Calculated properties

Formula, Symmetry, System, Theory, Remark, Result, lab value
Mg2AgInSe4, Cm, "(010) surface, 6.4 Å film", hybrid DFT (HSE06), -, surface energy γ 0.40 J/m², -
ordered Ba0.5Ca0.5Au5, Pmmm, "neutral gold vacancy (V_Au) (site 2 of 5), calculated in a cell of 24 atoms", DFT (PBEsol), -, density of states N(E) averaged over approximately E_F ± 0.4 eV 0.356 states/eV per atom, -
Sn3Ge8Si, Pmm2, -, DFT (r2SCAN), -, length of lattice vector a 4.141 Å; unit cell dimension b 4.163 Å; lattice parameter c 17.74 Å, -
Ta2RuPt (100) surface, I4/mmm, 4.0 Å thick, MS0, -, density of states N(E) averaged over approximately E_F ± 0.2 eV 1.104 states/eV per atom, -
V6Hg2N, P4/mmm, -, PBEsol+DMFT, -, largest long-lived d-shell local moment in the paramagnetic state 0.556 μ_B; largest equal-time local magnetic moment of any d shell 2.037 μ_B; mass enhancement factor 1.629, -
WAlC2, P3m1, "substitutional silicon on the carbon site (Si_C) (next to 1 Al and 3 W), site fraction 1/18", r2SCAN+rVV10, doubtful: it includes the strain energy of another functional's geometry, ΔE_sub 1.39 eV, -
ordered Mg0.25Cd0.75S0.75Se0.25, Cm, -, DFT (r2SCAN), -, theoretical largest eigenvalue gap in the neighborhood of the Fermi level 1.733 eV; theoretical ε(lowest unoccupied) − ε(highest occupied) 1.733 eV, -
Zr3RhCo2Ga3, P-62m, -, DFT (PBEsol), -, K_0 164 GPa, -
Ca2Zn3Al, P6_3/mmc, -, DFT (LDA), -, density of states N(E) averaged over approximately E_F ± 0.4 eV 0.412 states/eV per atom, -
Ga2GeS, I-42d, -, GLLB-SC, -, electron effective mass m* 0.08 mₑ, -
ordered GeS0.25Se0.25Te0.5, R3m, "neutral antisite germanium on the selenium sublattice (Ge_Se), 32-atom supercell, referenced to the pure elements", DFT (r2SCAN), doubtful, ΔE_f 1.63 eV, -
WPd12Sn3, P4/mmm, -, r2SCAN+SOC, -, density of states N(E) averaged over approximately E_F ± 0.4 eV 0.476 states/eV per atom, -
BaGa2Ge2 (110) surface, Cmcm, 12.2 Å thick, DFT (r2SCAN), -, E_vac − E_F 3.05 eV, -
Ta5Pt (100) surface, C2/m, 19.3 Å thick, DFT (r2SCAN), -, density of states N(E) averaged over approximately E_F ± 0.2 eV 0.819 states/eV per atom, -
ordered Na0.5Li0.5BeP, P-3m1, "neutral lithium vacancy (V_Li), calculated in a cell of 54 atoms", DFT (PBEsol), -, theoretical largest eigenvalue gap in the neighborhood of the Fermi level 1.460 eV; theoretical ε(lowest unoccupied) − ε(highest occupied) 0.000 eV, -
MnFeAl2, Fm-3m, -, DFT (PBEsol), -, net magnetic moment μ 0.66 Bohr magnetons per atom, "MnFeAl2 (alloy, Pm-3m): saturation moment per atom 0.44 μB (2 K, SQUID)"
Ta5RhPt4 (101) surface, P4/mmm, 5.5 Å thick, EV93, -, density of states N(E) averaged over approximately E_F ± 0.2 eV 0.779 states/eV per atom, -
Tl2Te3, C2/m, "substitutional selenium on the tellurium site (Se_Te) (4-fold site), site fraction 1/18", optB88-vdW, doubtful: it includes the strain energy of another functional's geometry, ΔE_sub 0.14 eV, -
ordered In0.625Ga0.375Te0.125Se0.875, Pm, "neutral antisite gallium on the selenium sublattice (Ga_Se) (site 4 of 7), calculated in a cell of 32 atoms", revTPSS, -, theoretical largest eigenvalue gap in the neighborhood of the Fermi level 0.267 eV; theoretical ε(lowest unoccupied) − ε(highest occupied) 0.000 eV, -
hexagonal close-packed Al, -, "substitutional zinc impurity (Zn_Al), site fraction 1/48", PET-MAD-S 1.6 (machine-learned potential), -, ΔE_sub 0.17 eV, -
Ru9Ir, P-6m2, "substitutional gold on the ruthenium site (Au_Ru) (site 3 of 5), 2.78% Au doping", DFT (PBEsol), "doubtful: the average over energy may be far from the value at the Fermi level itself, and can even change the other way", density of states N(E) averaged over approximately E_F ± 0.4 eV 0.847 states/eV per atom, -
SnNb2MoS8, P3m1, "neutral sulfur vacancy (V_S) (site 7 of 8), calculated in a cell of 36 atoms", DFT (r2SCAN), -, density of states N(E) averaged over approximately E_F ± 0.4 eV 0.337 states/eV per atom; spin polarization near the Fermi level -20.60 %; net spin magnetization integrated over the cell 6.429 μ_B; largest single-site spin moment (m_max) 0.490 μ_B, -
LaYO4, Cm, "(010) surface, 4.0 Å film", HISS, -, theoretical band-gap energy 5.27 eV, -
InAl3Sb3As, P1, -, hybrid DFT (HSE06), doubtful, electron effective mass m* 0.19 mₑ, -